Calculated properties

| Compound | Symmetry | Case | Functional | Calculated band gap [eV] | measured |
|---|---|---|---|---|---|
| CrN (chromium nitride) | P-6m2 | constrained to the MoN lattice | LDA | 0.00 | - |
| BaCaNiSbO6 | F-43m | - | HSE | 0.00 | - |
| CuPdAs | P4/nmm | - | HSE | 0.00 | - |
| BaCN2 (barium cyanamide) | R-3m | - | HSE | 4.04 | - |
| BaCoSiO6 | P312 | constrained to the BaIrSiO6 lattice | HSE | 1.11 | - |
| CaRu2GeAs | I4mm | constrained to the SrRu2GeAs lattice | HSE | 0.00 | - |
| KI2 | R-3m | - | HSE | 2.08 | - |
| Ti2ZnGa3 | R-3m | on the lattice of Zr2ZnGa3 | r²SCAN | 0.00 | - |
| thortveitite-type calcium pyroarsenate | C2/m | - | evGW0@r2SCAN | 7.19 | - |
| ZnInPS | R3m | constrained to the ZnGaPS lattice | mBJ | 2.14 | - |
| SrO2 (strontium peroxide) | Cmcm | - | HSE | 4.40 | - |
| GaN (gallium nitride) | - | -1.2% uniaxial strain parallel to [1-100] | N12-SX | 3.43 | unstrained GaN (wurtzite, P63mc): band gap 3.5 eV (300 K) |
| Sn6SiS2O6 | R3m | - | HSE03 | 2.10 | - |
| SrCaCl4 | P4/mmm | 1 + 1 superlattice | HSE | 6.31 | - |
| MnGa2Se4 (manganese gallium selenide) | I-4 | (001) in-plane biaxial strain of -2.4% | B3LYP | 2.51 | unstrained MnGa2Se4 (defective chalcopyrite, I-4): band gap 2.67 eV (single crystal, 0 K, temperature-dependent optical absorption) |
| HfZrS2Te2 | Cm | (100) in-plane biaxial strain of -1% | r2SCAN+D3(BJ) | 0.00 | - |